Calculated properties

We ran mBEEF on La7Tl (Fm-3m) and found that its volume is 33 Å³ per atom.
Experimentally, BaAu2P4 (Fddd) has a volume of 22.54 Å³/atom (293 K, diffraction). When BaAu2P4 (Fddd) is calculated with hybrid DFT (HSE06), the volume is 23 Å³ per atom.
We ran SCAN+rVV10 on TaGeSe2 (P-6m2) and found that its volume is 22 Å³ per atom.
When Mo2IrSi3 (P4/mmm) (+3% (110) biaxial strain) is calculated with BEEF-vdW, the volume is 14 Å³ per atom.
When ordered TiGe0.5Si1.5 (Pmm2) is calculated with DFT (PBEsol), the volume is 14 Å³ per atom.
We ran HISS on Cd3Zn2SSe4 (R3m) and found that its volume is 25 Å³ per atom.
We ran DFT (PBEsol) on CoNiVSi3 (I2_12_12_1) and found that its volume is 13 Å³ per atom.
When NaBZrO4 (I-4) is calculated with DFT (PBEsol), the volume is 14 Å³ per atom.
We ran DFT (PBEsol) on Ta3Ga (Pmmn) and found that its volume is 17 Å³ per atom.
We ran rVV10 on TaHfMoS6 (P3m1) and found that its volume is 20 Å³ per atom.
When InGa3As2Sb2 (Amm2) (at 8 GPa) is calculated with DFT (r2SCAN), the volume is 24 Å³ per atom.
We ran WC on BaIn2 (Imma) (-1.5% (001) biaxial strain) and found that its volume is 31 Å³ per atom.
We ran hybrid DFT (HSE06) on CdZn2STe2 (I-4m2) (uniaxial strain ∥ [001]: +1.5%) and found that its volume is 28 Å³ per atom.
We ran hybrid DFT (HSE06) on SmIrPt (Imma) and found that its volume is 19 Å³ per atom.
As measured, CuI (F-43m) has a volume of 29.08 Å³/atom (diffraction). When marshite (CuI) is calculated with r2SCAN+D3(BJ), the volume is 27 Å³ per atom.
We ran DFT (PBEsol) on MgCdHgSe3 (P3m1) and found that its volume is 28 Å³ per atom.
When CaAl2S4 (P-42m) is calculated with DFT-LDA, the volume is 24 Å³ per atom.
When CuPt-ordered GaP0.5As0.5 (-0.5% (0001) biaxial strain) is calculated with DFT (r2SCAN), the volume is 21 Å³ per atom.
We ran PBEsol+D3(BJ) on CaMg2S3 (P-3m1) and found that its volume is 18 Å³ per atom.
We ran MS0 on ScRuGa (P-62m) and found that its volume is 16 Å³ per atom.
We ran AM05 on hexagonal delafossite YCuO2 and found that its volume is 15 Å³ per atom.
We ran r2SCAN+rVV10+SOC on WMo2Se2Te4 (P3m1) (+1% (0001) biaxial strain) and found that its volume is 25 Å³ per atom.
When KAg2PTe4 (I-42m) is calculated with SevenNet-l3i5 (machine-learned potential), the volume is 33 Å³ per atom.
We ran DFT (r2SCAN) on MgCuGaSe3 (Cm) and found that its volume is 23 Å³ per atom.